MnBr2 (space group I-42d), element: Mn / PBEsol+U+V (U and V by linear response) / highest PBEsol+U+V on-site magnetic moment: 4.44 μ_B
matlockite PbClF / r2SCAN / theoretical smallest valence-to-conduction band separation at the same k-point: 3.91 eV [expt.: band gap = 5.2 eV (single crystal, reflection spectroscopy)]